We ran DFT (PBEsol) on neutral Nᵢ in HfVN₂ (P3m1) (under +2.4% of biaxial strain in the (0001) plane, 36-atom cell) and found that its density of states within about 0.4 eV of the Fermi energy is 0.508 states/eV per atom.
When potassium chloroplatinite (P4/mmm) is calculated with DFT (PBEsol), the calculated largest energy gap near the Fermi level is 1.808 eV and the calculated E_LUMO − E_HOMO is 1.808 eV.
We ran PET-OMat-S (machine-learned potential) on neutral V_{Hf} (8-fold site) in Hf₂SnSiO₈ (I4̄m2) (24-atom cell, from the pure elements) and found that its E_form is 17.2 eV.
We ran vdW-DF-cx on Mg₂AgAu (P4/mmm) and found that its volume is 18 Å^3/atom.
When the (010) face of HfPdSi (Pnma) (7.8 Å film) is calculated with DFT (PBE), the mean nearest-neighbor separation is 2.535 Å, the film thickness (nucleus to nucleus) is 6.075 Å and the min. internuclear distance is 2.412 Å.
When In₂AlGaN₄ (Pm) is calculated with HSE06@PBE, the calculated VBM–CBM gap is 2.1 eV.
We ran DFT (PBE) on S_{I} (8-fold site) in Li₄PbSe₂I₂ (P4/mmm) (25% S) and found that its unit cell dimension a is 4.688 Å, its c-axis length is 10.73 Å, its doped-site bond distance d_avg, averaged over the 8 nearest neighbours is 2.611 Å and its change in cell volume per atom is -7.887 %.
When rutile (titania) is calculated with r²SCANh, the calculated VBM–CBM gap is 3.1 eV. Measurements on TiO2 (P42/mnm) find a band gap of 3.05 eV (rutile, approximate).
When ferrous selenide (P6₃/mmc) is calculated with DFT (PBEsol), the unit cell dimension a is 3.720 Å, the c-axis length is 4.888 Å, the mass per unit volume is 7.643 g/cm^3, the mean nearest-neighbor separation is 2.457 Å and the min. internuclear distance is 2.444 Å. In experiments on it, a = 3.64, c = 5.97 Å (NiAs type) and the density is 6.7 g/cm³ (hexagonal, 298 K).
We ran PET-MAD-S 1.6 (machine-learned potential) on the (110) face of LiRhAl₂ (Fm3̄m) (8.5 Å film) and found that its surface energy is 1.4 J m-2.
We ran DFT (PBE) on the (111) surface of NbIr3 (Pm-3m) (4.5 Å film) and found that its WF is 4.8 eV.
We ran DFT-LDA on a 2D sheet of W₂MoS₆ (Cm) (1 layer) and found that its calculated VBM–CBM gap is 1.9 eV.
We ran HSE06@PBE on a 2D sheet of tetragonal bismuthyl chloride (P4/nmm) (2 layers) and found that its calculated VBM–CBM gap is 3.7 eV. Experimentally, bulk BiOCl (tetragonal, P4/nmm) has a band gap of 3.44 eV (powder, UV-vis diffuse reflectance).
When SnGeSe₂ (P2₁/m) is calculated with GLLB-SC, the hole eff. mass (directional harmonic avg.) is 0.267 m_0.
When NiCu (P4/nmm) is calculated with DFT (PBEsol), the unit cell dimension a is 2.478 Å, the c-axis length is 7.044 Å, the mass per unit volume is 9.382 g/cm^3, the mean nearest-neighbor separation is 2.451 Å and the min. internuclear distance is 2.424 Å.
We ran PBE0@PBE on the (100) surface of GeSiO4 (Cmmm) (6.1 Å film) and found that its calculated VBM–CBM gap is 6.1 eV.